HSE06 hybrid DFT run on Zn2CdGe3As6 (C2) finished: electronic DOS in a window of about ±0.4 eV centered on the Fermi energy = 0.049 states/eV per atom, mixing energy relative to ZnGeAs2 and CdGeAs2 in the P-4m2 structure = 6.155 meV atom⁻¹
PET-MAD-S 1.6 (machine-learned potential) run on Fr2RbBiH6 (Fm-3m) finished: E_f = 0.00 eV per atom
Stillinger-Weber (force field) run on Zn5S2SeTe2 (R3m), [1-100] axis strained uniaxially by +1% finished: strain energy per atom = 0.879 meV atom⁻¹, uniaxial stress (tension positive) = 1.160 GPa
r²SCAN+D3(BJ)-ATM+SOC run on YRhC2 (Amm2), [010] axis strained uniaxially by -2% finished: atomic volume = 13.2 Å³ per atom
r²SCAN+SOC run on LaCuGa2 (R-3m) (remark: doubtful: it includes the strain energy of another functional's geometry) finished: E_f = -0.55 eV per atom
r²SCAN+rVV10 run on GeBi2Te4 (R-3m) finished: atomic volume = 32.5 Å³ per atom [measured: volume = 29.61 Å³/atom (diffraction)]
r2SCAN meta-GGA run on SrSeO4 (I41/a) finished: atomic volume = 13.9 Å³ per atom [measured: SrSeO4 (P21/c): volume = 14.52 Å³/atom (diffraction)]
HSE06+D3(BJ) run on In2SSeTe (P21/m) (remark: doubtful: it includes the strain energy of another functional's geometry) finished: E_f = -0.54 eV per atom
rev-vdW-DF2 run on SiC (Cmmm) finished: lowest Γ-point phonon frequency excluding acoustic modes (imaginary reported as negative) = 243.8 cm^-1
r²SCAN+SOC run on CsKLi2ZrS4 (P2) finished: directional harmonic mean hole mass ⟨1/mh*⟩⁻¹ = 1.354 m₀
DFT (PBEsol) run on Hg2SSe (P-4m2) finished: calculated density = 7.859 g/cm3, mean distance to the closest neighbouring atom = 2.579 angstrom, length of lattice vector a = 4.244 angstrom, lattice parameter c = 6.010 angstrom, minimum pair distance r_min around Hg sites = 2.557 angstrom
DFT (PBEsol) run on Sn3NiN (Cmcm) finished: elastic-constant Debye temperature TD = 276.4 K
WC run on NiAs-type TiS, [1-100] axis strained uniaxially by -1.2% finished: electronic DOS in a window of about ±0.2 eV centered on the Fermi energy = 0.613 states/eV per atom, average Fermi velocity = 2.694 10⁵ m/s
rSCAN run on LiNbPtCd (F-43m) finished: directional harmonic mean hole mass ⟨1/mh*⟩⁻¹ = 0.277 m₀
DFT (PBEsol) run on BaPb2Br5Cl (Cm) finished: theoretical VBM–CBM gap = 3.20 eV
DFT (PBEsol) run on Pd4AuCuSn2 (Amm2) finished: incompressibility = 164 GPa
rev-vdW-DF2 run on Y2SiGe (Amm2) finished: electronic DOS in a window of about ±0.4 eV centered on the Fermi energy = 0.534 states/eV per atom
DFT (PBEsol) run on NaCuMgSnSe4 (I-4) finished: atomic volume = 26.3 Å³ per atom
PET-OMAD-S (machine-learned potential) run on Pb3Sn2SeTe4 (R3m) finished: atomic volume = 31.4 Å³ per atom
r2SCAN meta-GGA run on CsRbCu4V2S8 (Pm) finished: average electron effective mass = 3.47 m₀
MACE-MPA-0 (machine-learned potential) run on Hf2NbRh6Zn3 (Immm), uniaxial [010] strain of -2.25%, laterally clamped (remark: without LO-TO splitting) finished: highest Γ-point phonon frequency = 218 cm^-1
HSE06 hybrid DFT run on PdPtNi8 (P4/m) (remark: doubtful: it relaxed to a cell whose proportions differ from the given one's by over 8%) finished: atomic volume = 12.3 Å³ per atom
HSE06 hybrid DFT run on Pt2AgAu (P2/m), (001) in-plane biaxial strain of +2% finished: lowest Γ-point phonon frequency excluding acoustic modes (imaginary reported as negative) = 72.38 cm^-1
HSE06 hybrid DFT run on AlInGa2S4Se2 (P1), +1.6% uniaxial strain along [010] (remark: without LO-TO splitting) finished: highest Γ-point phonon frequency = 433 cm^-1